First-principles data

| Compound | Symmetry | Case | Functional | Remark | Result | lab value |
|---|---|---|---|---|---|---|
| WTi2 | I4/mmm, #139 | (001) biaxial strain, ε = +1.5% | DFT (PBE) | - | DOS near E_F (about ±0.2 eV) 1.758 states/eV per atom; average v_F 2.566 10⁵ m/s | - |
| GeSSe | - | two-dimensional (2D) nanosheet | WC | doubtful | valence band maximum below the vacuum level 5.7 eV | - |
| ScCu | Pm-3m, #221 | fixed ScAg cell | r2SCAN meta-GGA | - | K_0 45 GPa | - |
| ordered InSe0.5S0.5 | R3m, #160 | uniaxial strain ∥ [0001]: -0.75% | PBE+D3(BJ) | - | lattice parameter a 3.965 Å; unit-cell edge length c 24.35 Å; mass density 5.120 g/cm3; nearest-neighbor distance averaged over all atoms 2.598 Å; shortest S–neighbor distance in the first coordination shell 2.555 Å; distance from S to its farthest first-shell neighbor 2.555 Å | - |
| TiV2NbO8 | Pm, #6 | - | DFT (PBEsol) | - | lattice parameter a 5.851 Å; lattice constant b 3.842 Å; unit-cell edge length c 8.761 Å; mass density 3.125 g/cm3; nearest-neighbor distance averaged over all atoms 1.843 Å; β (conventional cell) 90.44 degrees | - |
| GeSiCSn | Pmn2_1, #31 | uniaxial strain ∥ [001]: +2% | DFT (PBEsol) | - | cell volume per atom 18 Å³ per atom | - |
| Bi2Sb2S3Te3 | R3m | +1% biaxial strain in the (001) plane | PBE+D3(BJ) | - | ε_zz (z normal to the (001) plane) -1.132 % | - |
| NbW3S2Se6 | Pm, #6 | - | DFT-LDA | - | DOS near E_F (about ±0.4 eV) 0.256 states/eV per atom | - |
| Pb3BrI5 | P3m1 | - | optB88-vdW | without LO-TO splitting | ω_max(Γ) 125 1/cm | - |
| MgZnW2O8 | P2, #3 | uniaxial strain ∥ [001]: -1.2% | DFT (PBEsol) | - | hole effective mass (harmonic mean over directions) 2.352 m₀; E_strained − E_unstrained 1.122 meV per atom; σ_uniaxial (tensile > 0) -2.546 GPa | - |
| W5Mo2N7 | P-6m2, #187 | at 6 GPa | r2SCAN meta-GGA | - | lattice parameter a 2.846 Å; unit-cell edge length c 20.13 Å; mass density 14.22 g/cm3; nearest-neighbor distance averaged over all atoms 2.163 Å; shortest Mo–neighbor distance in the first coordination shell 2.223 Å; distance from Mo to its farthest first-shell neighbor 2.232 Å | - |
| BaSrZr2O6 | P4/mmm, #123 | - | r2SCAN meta-GGA | - | lattice parameter a 5.910 Å; unit-cell edge length c 4.177 Å; mass density 5.729 g/cm3; nearest-neighbor distance averaged over all atoms 2.261 Å; shortest Ba–neighbor distance in the first coordination shell 2.955 Å; distance from Ba to its farthest first-shell neighbor 2.971 Å | - |
| ordered Zr0.6Ti0.4O2 | I4/mmm, #139 | at 4.5 GPa | DFT (PBE) | doubtful | average electron effective mass 2.16 m₀ | - |
| Au4InBi | R3 | +1.5% uniaxial strain along [0001] | DFT (PBEsol) | - | cell volume per atom 20 Å³ per atom | - |
| SrMgF4 | Cmc21 | - | DFT (PBE) | - | formation enthalpy -3.7 eV atom⁻¹ | - |
| Cd3Mg3S5Se | P3m1 | - | DFT (PBE) | - | hole effective mass (harmonic mean over directions) 0.509 m₀ | - |
| RuCu2Al6 | I4/mmm | +3% biaxial strain in the (001) plane | DFT (PBEsol) | - | cell volume per atom 17 Å³ per atom | - |
| zinc monoxide | P4_2/mmc, #131 | - | DFT-LDA | - | cell volume per atom 11 Å³ per atom | ZnO (P63mc): volume = 11.90 Å³/atom (293 K, diffraction) |
| VNbS4 | P-6m2 | - | rVV10 | - | cell volume per atom 19 Å³ per atom | - |
| SnSe2 | Fd-3m | - | PET-OMat-S (machine-learned potential) | - | cell volume per atom 28 Å³ per atom | SnSe2 (P-3m1): volume = 25.74 Å³/atom (diffraction) |
| BAl2N3 | P3m1, #156 | - | r2SCAN meta-GGA | without LO-TO splitting | ω_max(Γ) 1095 1/cm | - |
| LaZn2B | P6_222, #180 | fixed LaPt2B cell | DFT (PBE) | - | theoretical band gap 0.0 eV | - |
| zinc diselenide | P-3m1, #164 | - | r2SCAN+D3(BJ) | doubtful: it includes the strain energy of another functional's geometry | formation enthalpy -0.1 eV atom⁻¹ | - |
| LuZrPtAu3 | Cm, #8 | at 16 GPa | r2SCAN meta-GGA | - | theoretical band gap 0.0 eV | - |
| PbSnPBi | R3m, #160 | - | PBE+D3(BJ) | without LO-TO splitting | ω_max(Γ) 342 1/cm | - |
| MnCoF4 | Cmmm, #65 | uniaxial strain ∥ [100]: -1.6% | DFT (PBEsol) | - | cell volume per atom 12 Å³ per atom | - |
| KCaLuH6 | P-6m2, #187 | - | r2SCAN meta-GGA | - | formation enthalpy -0.4 eV atom⁻¹ | - |
| Be2TaVC2 | P-6m2 | - | DFT (PBE) | - | DOS near E_F (about ±0.2 eV) 0.492 states/eV per atom | - |
| InBP2 | P-6m2, #187 | - | r2SCAN+SOC | - | average v_F 2.851 10⁵ m/s | - |
| GaB3P4 | Cm | - | PET-MAD-S 1.6 (machine-learned potential) | without LO-TO splitting | ω_max(Γ) 762 1/cm | - |
| dimagnesium silicate | P-3m1, #164 | uniaxial strain ∥ [0001]: +2% | rigid-ion Morse (force field) | without LO-TO splitting | ω_max(Γ) 884 1/cm | unstrained Mg2SiO4 (Fd-3m): highest zone-centre phonon = 834 cm⁻¹ (Raman) |
| zinc-blende CdTe | F-43m | +1% uniaxial strain along [001] | r2SCAN meta-GGA | without LO-TO splitting | ω_max(Γ) 137 1/cm | unstrained CdTe (F-43m): highest zone-centre phonon = 141 cm⁻¹ (Raman scattering) |